DFT results

Q: What does r2SCAN give for Y2RuZnC (P4/mmm) (+2% biaxial strain in the (100) plane)?
A: The unit-cell edge length c is 3.948 angstrom, the ρ_calc is 6.031 g/cm3, the average distance from each atom to its closest neighbor is 2.417 angstrom, the shortest C–neighbor distance in the first coordination shell is 1.974 angstrom, the longest C–X distance (X = first-shell neighbor) is 1.974 angstrom and the perpendicular strain ε⊥ along the (100) normal is -0.653 %.

Task: estimate the HSE06 result for BaLa2Nb2O9 (I4/mmm) (+0.5% [100] uniaxial strain).
Answer: unit-cell edge length c 25.03 angstrom, ρ_calc 6.241 g/cm3, average distance from each atom to its closest neighbor 2.116 angstrom, shortest O–neighbor distance in the first coordination shell 1.823 angstrom, longest O–X distance (X = first-shell neighbor) 2.348 angstrom and mean ε_trans -0.151 %

Task: estimate the r²SCAN+D3(BJ) result for C9H9ClO3 (P2_1) (at p = 1 GPa) (remark: doubtful: two programs disagree under rVV10).
Answer: unit-cell edge length c 10.38 angstrom
Experimentally, C9H9ClO3 (P21) has a = 6.377, b = 6.972, c = 10.514 Å (122 K, on the paper's own axes).

Task: estimate the r2SCAN result for Hg4Zn2Se5Te (P3m1) (remark: doubtful).
Answer: unit-cell edge length c 21.35 angstrom

Q: What does r2SCAN give for InTe2 (P-3m1) (+1% biaxial strain parallel to (10-10))?
A: The unit-cell edge length c is 5.679 angstrom, the ρ_calc is 6.608 g/cm3, the average distance from each atom to its closest neighbor is 2.992 angstrom, the shortest Te–neighbor distance in the first coordination shell is 2.992 angstrom, the longest Te–X distance (X = first-shell neighbor) is 3.465 angstrom and the perpendicular strain ε⊥ along the (10-10) normal is -0.899 %.

Task: estimate the r2SCAN result for Nb2VN3 (R32) (+2.4% [1-100] uniaxial strain).
Answer: unit-cell edge length c 8.386 angstrom, ρ_calc 7.504 g/cm3, average distance from each atom to its closest neighbor 2.164 angstrom, shortest V–neighbor distance in the first coordination shell 2.163 angstrom, longest V–X distance (X = first-shell neighbor) 2.199 angstrom and mean ε_trans -0.533 %

Q: What does r2SCAN give for C14 TaCo2 (P6_3/mmc) (+4.5% [11-20] uniaxial strain)?
A: The unit-cell edge length c is 7.625 angstrom, the ρ_calc is 13.12 g/cm3, the average distance from each atom to its closest neighbor is 2.470 angstrom, the shortest Co–neighbor distance in the first coordination shell is 2.346 angstrom, the longest Co–X distance (X = first-shell neighbor) is 2.466 angstrom and the mean ε_trans is -1.163 %.
In experiments on unstrained TaCo2 (α, MgZn2 type, P63/mmc), a = 4.797, c = 7.827 Å (X-ray diffraction) and the density is 12.73 g/cm³ (X-ray density, X-ray diffraction).

Q: What does HSE06 give for Mg5SSeTe3 (R3m) (+2.4% [1-100] uniaxial strain)?
A: The unit-cell edge length c is 53.59 angstrom, the ρ_calc is 3.409 g/cm3, the average distance from each atom to its closest neighbor is 2.625 angstrom, the shortest S–neighbor distance in the first coordination shell is 2.440 angstrom, the longest S–X distance (X = first-shell neighbor) is 2.640 angstrom and the mean ε_trans is -0.756 %.

Task: estimate the r²SCAN+D3(BJ) result for HfSHCl (R3m) (remark: doubtful).
Answer: unit-cell edge length c 19.22 angstrom

Task: estimate the r²SCAN+rVV10 result for SnSb2Te4 (R-3m) (-1.5% uniaxial strain along [1-100]).
Answer: unit-cell edge length c 42.35 angstrom, ρ_calc 6.367 g/cm3, average distance from each atom to its closest neighbor 3.048 angstrom, shortest Sb–neighbor distance in the first coordination shell 2.990 angstrom, longest Sb–X distance (X = first-shell neighbor) 3.186 angstrom and mean ε_trans 0.514 %
Experiment gives unstrained SnSb2Te4 (R-3m) a = 4.298, c = 41.43 Å (powder, synchrotron X-ray diffraction). Experiment gives unstrained SnSb2Te4 (trigonal, R-3m) a density of 6.493 g/cm³ (calculated from lattice parameters).

Task: estimate the HSE06 result for FrRb2TaTe4 (I-42m) (I222 order).
Answer: unit-cell edge length c 8.925 angstrom, ρ_calc 4.790 g/cm3 and average distance from each atom to its closest neighbor 3.027 angstrom

Task: estimate the r2SCAN result for GaB5P6 (P3m1) (-1.5% biaxial strain parallel to (10-10)).
Answer: unit-cell edge length c 16.33 angstrom, ρ_calc 3.413 g/cm3, average distance from each atom to its closest neighbor 1.978 angstrom, shortest B–neighbor distance in the first coordination shell 1.937 angstrom, longest B–X distance (X = first-shell neighbor) 2.001 angstrom and perpendicular strain ε⊥ along the (10-10) normal 0.503 %

Q: What does r2SCAN give for Sc3Cd2In (P4/mmm) (+2.4% biaxial strain parallel to (100))?
A: The unit-cell edge length c is 10.87 angstrom, the ρ_calc is 5.863 g/cm3, the average distance from each atom to its closest neighbor is 3.069 angstrom, the shortest Cd–neighbor distance in the first coordination shell is 3.050 angstrom, the longest Cd–X distance (X = first-shell neighbor) is 3.082 angstrom and the perpendicular strain ε⊥ along the (100) normal is -3.126 %.

Q: What does rev-vdW-DF2 give for Ge2PbSe2Te2 (C2/m) (remark: doubtful)?
A: The unit-cell edge length c is 10.49 angstrom.

Task: estimate the r²SCAN+D3(BJ) result for TiSTe (P3m1) (remark: doubtful).
Answer: unit-cell edge length c 18.91 angstrom

Task: estimate the r2SCAN result for tetragonal diplatinum silicide (+2.4% biaxial strain parallel to (100)).
Answer: unit-cell edge length c 6.107 angstrom, ρ_calc 14.72 g/cm3, average distance from each atom to its closest neighbor 2.460 angstrom, shortest Si–neighbor distance in the first coordination shell 2.460 angstrom, longest Si–X distance (X = first-shell neighbor) 2.520 angstrom and perpendicular strain ε⊥ along the (100) normal -2.906 %
When unstrained Pt2Si (ZrH2 type, I4/mmm) is measured, a = 3.93, c = 5.92 Å. When unstrained Pt2Si (α, ZrH2 type, I4/mmm) is measured, the density is 15.196 g/cm³ (at 34 at.% Si, X-ray density).

Task: estimate the r2SCAN result for ScCuPb (P-62m) (+0.8% biaxial strain in the (10-10) plane).
Answer: unit-cell edge length c 4.413 angstrom, ρ_calc 8.683 g/cm3, average distance from each atom to its closest neighbor 2.800 angstrom, shortest Pb–neighbor distance in the first coordination shell 2.701 angstrom, longest Pb–X distance (X = first-shell neighbor) 2.991 angstrom and perpendicular strain ε⊥ along the (10-10) normal -0.704 %

Q: What does r2SCAN give for VCo3 (P6_3/mmc) (-2% biaxial strain parallel to (10-10))?
A: The unit-cell edge length c is 11.76 angstrom, the ρ_calc is 9.256 g/cm3, the average distance from each atom to its closest neighbor is 2.392 angstrom, the shortest V–neighbor distance in the first coordination shell is 2.390 angstrom, the longest V–X distance (X = first-shell neighbor) is 2.476 angstrom and the perpendicular strain ε⊥ along the (10-10) normal is 1.312 %.
In experiments on unstrained VCo3 (P63/mmc), a = 5.032, c = 12.27 Å (diffraction).

Task: estimate the r²SCAN+D3(BJ) result for laitakarite (Bi4Se3) (R-3m) (+2% biaxial strain in the (10-10) plane).
Answer: unit-cell edge length c 41.59 angstrom, ρ_calc 8.143 g/cm3, average distance from each atom to its closest neighbor 2.941 angstrom, shortest Bi–neighbor distance in the first coordination shell 2.872 angstrom, longest Bi–X distance (X = first-shell neighbor) 3.099 angstrom and perpendicular strain ε⊥ along the (10-10) normal -1.908 %
Measurements on unstrained Bi4Se3 (R-3m) find a = 4.27, c = 39.9 Å (single crystal).

Task: estimate the PBEsol result for Mn2Ni3 (R-3m) (-2.4% biaxial strain in the (10-10) plane).
Answer: unit-cell edge length c 29.32 angstrom, ρ_calc 9.465 g/cm3, average distance from each atom to its closest neighbor 2.369 angstrom, shortest Mn–neighbor distance in the first coordination shell 2.351 angstrom, longest Mn–X distance (X = first-shell neighbor) 2.463 angstrom and perpendicular strain ε⊥ along the (10-10) normal 2.032 %

Q: What does HSE06 give for Fr2NaLiSe2 (P-4m2) (+1.5% uniaxial strain along [100])?
A: The unit-cell edge length c is 8.161 angstrom, the ρ_calc is 5.304 g/cm3, the average distance from each atom to its closest neighbor is 3.129 angstrom, the shortest Na–neighbor distance in the first coordination shell is 2.846 angstrom, the longest Na–X distance (X = first-shell neighbor) is 2.870 angstrom and the mean ε_trans is -0.474 %.

Task: estimate the r2SCAN result for Nb2AlN (P6_3/mmc) (+1.2% biaxial strain parallel to (10-10)).
Answer: unit-cell edge length c 14.62 angstrom, ρ_calc 6.655 g/cm3, average distance from each atom to its closest neighbor 2.364 angstrom, shortest N–neighbor distance in the first coordination shell 2.198 angstrom, longest N–X distance (X = first-shell neighbor) 2.208 angstrom and perpendicular strain ε⊥ along the (10-10) normal -0.913 %

Q: What does HSE06 give for chalcopyrite CuGaS2 (I-42d) (+0.75% uniaxial strain along [100])?
A: The unit-cell edge length c is 10.50 angstrom, the ρ_calc is 4.323 g/cm3, the average distance from each atom to its closest neighbor is 2.300 angstrom, the shortest Cu–neighbor distance in the first coordination shell is 2.327 angstrom, the longest Cu–X distance (X = first-shell neighbor) is 2.328 angstrom and the mean ε_trans is -0.223 %.
Experiment gives unstrained CuGaS2 (gallite, I-42d) a density of 4.35 g/cm³ (calculated from X-ray cell). Experiment gives unstrained CuGaS2 (tetragonal, I-42d) a = 5.36, c = 10.49 Å.

Task: estimate the PBEsol result for MnTiF6 (P-1) (-3% biaxial strain in the (010) plane).
Answer: unit-cell edge length c 5.365 angstrom, ρ_calc 3.340 g/cm3, average distance from each atom to its closest neighbor 1.897 angstrom, shortest Ti–neighbor distance in the first coordination shell 1.874 angstrom and longest Ti–X distance (X = first-shell neighbor) 1.876 angstrom
Experimentally, unstrained MnTiF6 (VF3 type, R-3c) has a density of 3.09 g/cm³ (powder, X-ray density).